Q: What does PET-OMat-S+D3(BJ) (machine-learned potential) give for rhombohedral SbI3 (space group R-3)?
A: The ΔE_f is -0.68 eV/atom.
As measured, it has a formation enthalpy of -100.4 kJ/mol (298 K).

Task: estimate the r²SCAN result for MgZn4O5 (space group I-4m2).
Answer: ΔE_f -1.90 eV/atom

Q: What does GGA-PBE give for MgPt3N3F3 (space group Pm)?
A: The ΔE_f is -0.46 eV/atom.

Task: estimate the r²SCAN+rVV10 result for Al2NP (space group P-3m1).
Answer: ΔE_f -0.35 eV/atom

Task: estimate the PET-OMAD-S (machine-learned potential) result for BaMg4Si3 (space group P4/mmm).
Answer: ΔE_f -0.30 eV/atom

Q: What does PBE+D3(BJ) give for rock-salt ZnTe (space group Fm-3m)?
A: The ΔE_f is -0.17 eV/atom.
As measured, ZnTe (F-43m) has a formation enthalpy of -28.1 kcal/mol (298 K).

Task: estimate the r²SCAN result for PbSiCSn (space group P3m1).
Answer: ΔE_f 0.48 eV/atom

Q: What does r²SCAN give for NaLiS2 (space group P63/mmc)?
A: The ΔE_f is -1.07 eV/atom.

Q: What does WC give for Mn2FeNi9 (space group P4/mmm) (remark: doubtful: it includes the strain energy of another functional's geometry)?
A: The ΔE_f is -0.10 eV/atom.

Q: What does GGA-PBE give for Ag2CdSn (space group P3m1)?
A: The ΔE_f is 0.06 eV/atom.

Task: estimate the RPBE result for Pb2SbNbO6 (space group Amm2) (remark: doubtful: it includes the strain energy of another functional's geometry).
Answer: ΔE_f -1.55 eV/atom

Task: estimate the WC result for TaNbC (space group Pm) (remark: doubtful: it includes the strain energy of another functional's geometry).
Answer: ΔE_f -0.62 eV/atom

Q: What does GGA-PBEsol give for WGePbO6 (space group P2)?
A: The ΔE_f is -1.67 eV/atom.

Task: estimate the GGA-PBEsol result for Cu2Br3 (space group R-3c).
Answer: ΔE_f -0.37 eV/atom

Task: estimate the r²SCAN result for TiHfSi4 (space group F222) (remark: doubtful: it includes the strain energy of another functional's geometry).
Answer: ΔE_f -0.47 eV/atom

Task: estimate the PBE+U result for Ti2MnNb6O21 (space group Cm).
Answer: ΔE_f -2.99 eV/atom

Task: estimate the AM05 result for L21 Cu2CoSn (remark: not the ground state; doubtful: it includes the strain energy of another functional's geometry).
Answer: ΔE_f 0.19 eV/atom

Task: estimate the PBE+D3 result for SbAl2NP2 (space group I-4m2) (remark: doubtful: it includes the strain energy of another functional's geometry).
Answer: ΔE_f -0.25 eV/atom

Q: What does PBEsol+D3(BJ) give for CuCd5O6 (space group P31m) (remark: doubtful: it includes the strain energy of another functional's geometry)?
A: The ΔE_f is -0.84 eV/atom.

Q: What does GGA-PBE give for DyFe6Sn4Ge2 (space group P6/mmm)?
A: The ΔE_f is -0.18 eV/atom.

Task: estimate the MACE-MPA-0 (machine-learned potential) result for Au4Al5Ga3 (space group P-42m) (P-42m ordering, 42% unlike pairs).
Answer: ΔE_f -0.36 eV/atom

Task: estimate the GGA-PBE result for Zr3Mo2WN6 (space group P3m1) (remark: doubtful: it includes the strain energy of another functional's geometry).
Answer: ΔE_f -0.83 eV/atom

Task: estimate the r²SCAN result for Cu3TaAs2I2 (space group Cmm2).
Answer: ΔE_f -0.16 eV/atom

Q: What does LDA give for HfZrNb2O8 (space group I-4)?
A: The ΔE_f is -3.39 eV/atom.

Task: estimate the GGA-PBE result for LuTaO4 (space group P-4m2) (remark: doubtful: it includes the strain energy of another functional's geometry).
Answer: ΔE_f -2.95 eV/atom

Q: What does MACE-MPA-0 (machine-learned potential) give for SiGe5 (space group P3m1)?
A: The ΔE_f is 0.01 eV/atom.

Task: estimate the LAK result for Pb2ZrGeO6 (space group I4mm) (Amm2 ordering, 100% unlike pairs) (remark: doubtful: it includes the strain energy of another functional's geometry).
Answer: ΔE_f -2.26 eV/atom

Q: What does GGA-PBEsol give for InGaSb2 (space group Cm)?
A: The ΔE_f is -0.08 eV/atom.

Task: estimate the r²SCAN result for Cr6AlSi (space group Pm-3) (remark: doubtful: it includes the strain energy of another functional's geometry).
Answer: ΔE_f -0.01 eV/atom

Q: What does SCAN give for PbCaHf2O6 (space group I-42m) (remark: doubtful: it includes the strain energy of another functional's geometry)?
A: The ΔE_f is -3.26 eV/atom.

Task: estimate the PET-OMat-S (machine-learned potential) result for GaB3N2As2 (space group Pmm2) (remark: doubtful: it includes the strain energy of another functional's geometry).
Answer: ΔE_f 0.17 eV/atom

Q: What does PET-OMat-S (machine-learned potential) give for AlTaW2Mo4 (space group R-3m)?
A: The ΔE_f is -0.07 eV/atom.